DFT (PBEsol) gives AlTe (space group No. 225) (on the lattice of InTe) a K0 of 23 GPa.
r2SCAN meta-GGA gives BaBiN₃ (space group No. 221) a K0 of 98 GPa.
DFT (PBEsol) gives Pt3NiGe4 (space group Pm) a K0 of 163 GPa.
MACE-MPA-0 (machine-learned potential) predicts that ScSbGa₂O₆ (space group No. 146) has a K0 of 111 GPa.
DFT (PBEsol) predicts that MgZnMo2N4 (space group P-3m1) has a K0 of 263 GPa.
SevenNet-l3i5 (machine-learned potential) gives Hf₂AuNiCu₂In₂ (space group No. 115) a K0 of 118 GPa.
r2SCAN meta-GGA predicts that Al5Ga3N4As4 (space group Cm) has a K0 of 103 GPa.
HSE06 hybrid DFT gives Mn₃Ge (space group No. 223) (on the lattice of Mo3Ge) a K0 of 106 GPa. Measurements on unstrained Mn3Ge (hexagonal kagome, antiferromagnetic, P63/mmc) find a bulk modulus of 65.9 GPa (single crystal, 300 K, resonant ultrasound spectroscopy).
r2SCAN meta-GGA predicts that GaPbIO₆ (space group No. 149) has a K0 of 107 GPa.
r2SCAN meta-GGA predicts that Rh₃Co₂ (space group No. 65) (remark: doubtful) has a K0 of 226 GPa.
vdW-DF-C09 predicts that CdHfN₂ (space group No. 156) has a K0 of 178 GPa.
PET-OMat-S (machine-learned potential) gives HfTi₂N₃ (space group No. 12) a K0 of 255 GPa.
DFT (PBEsol) gives Nb4W2AgCu (space group R-3m) a K0 of 207 GPa.
PET-OMat-S (machine-learned potential) gives YCuZnAl₂ (space group No. 107) a K0 of 83 GPa.
PET-OMAD-S (machine-learned potential) gives Mg5In (space group Amm2) a K0 of 38 GPa.
BEEF-vdW gives NaHTe (space group No. 129) (remark: doubtful: it relaxed to a cell whose proportions differ from the given one's by over 8%) a K0 of 5 GPa.
DFT (PBEsol) gives YAgCuSn (space group No. 216) a K0 of 93 GPa.
PET-MAD-S 1.6 (machine-learned potential) gives Ti₃Ru₂Ir (space group No. 139) (I4/mmm order with 67% unlike pairs) a K0 of 165 GPa.
PET-MAD-S 1.6 (machine-learned potential) predicts that Hf2V2C3N (space group R-3m) has a K0 of 234 GPa.
MACE-MPA-0 (machine-learned potential) gives MgSc₂SiO₆ (space group No. 148) a K0 of 142 GPa.
r2SCAN meta-GGA gives Mg₃Cu₄Sn (space group No. 139) (on the lattice of Mg3Cu4Al) a K0 of 112 GPa.
r2SCAN meta-GGA predicts that Mg₅BeSSe₅ (space group No. 146) has a K0 of 55 GPa.
MACE-MPA-0 (machine-learned potential) predicts that Hg₂Zn₃Se₄Te (space group No. 44) has a K0 of 47 GPa.
PET-OMat-S (machine-learned potential) gives Ti₂TaCo (space group No. 139) a K0 of 151 GPa.